Task: estimate the DFT-PBEsol result for wolframite-type ScTaO4 (space group P2/c) (remark: doubtful: it includes the strain energy of another functional's geometry).
Answer: heat of formation -3.28 eV per atom

Task: estimate the PET-MAD-S 1.6 (machine-learned potential) result for Si4Ge3Sn (space group P3m1).
Answer: heat of formation 0.07 eV per atom

Task: estimate the DFT-PBEsol result for Ga6PAs5 (space group P3m1).
Answer: heat of formation -0.31 eV per atom

Q: What does revPBE give for Hg2PBr (space group R3m)?
A: The heat of formation is -0.27 eV per atom.

Task: estimate the LAK result for Sc2AlInN4 (space group Pmm2) (remark: doubtful: it includes the strain energy of another functional's geometry).
Answer: heat of formation -1.23 eV per atom

When PtSb2 (Pa-3) is measured, the formation enthalpy is -161 kJ/mol, or -0.556 eV per atom (at 298 K, by direct synthesis calorimetry).
Task: estimate the SCAN result for pyrite-type PtSb2 (space group Pa-3) (remark: doubtful: it includes the strain energy of another functional's geometry).
Answer: heat of formation -0.63 eV per atom

Q: What does DFT-PBEsol give for Sn3GeSe4 (space group R3m)?
A: The heat of formation is -0.38 eV per atom.

Task: estimate the DFT-PBE result for PtSn4-type IrSn4.
Answer: heat of formation -0.17 eV per atom

In the lab, YAlO3 (perovskite, Pnma) shows a formation enthalpy of -1813.4 kJ/mol (298 K).
Q: What does DFT-PBEsol give for YAlO3 (space group R-3c) (remark: doubtful: it includes the strain energy of another functional's geometry)?
A: The heat of formation is -3.39 eV per atom.

Task: estimate the DFT-PBE result for Au2Ag7InSn2 (space group Amm2) (remark: doubtful: it includes the strain energy of another functional's geometry).
Answer: heat of formation 0.06 eV per atom

Experiment gives AlN (P63mc) a formation enthalpy of -318.4 kJ/mol (wurtzite, 300 K).
Q: What does AM05 give for AlN?
A: The heat of formation is -1.49 eV per atom.

Task: estimate the PET-OMat-S (machine-learned potential) result for Ba2SnPbS4 (space group P21).
Answer: heat of formation -1.31 eV per atom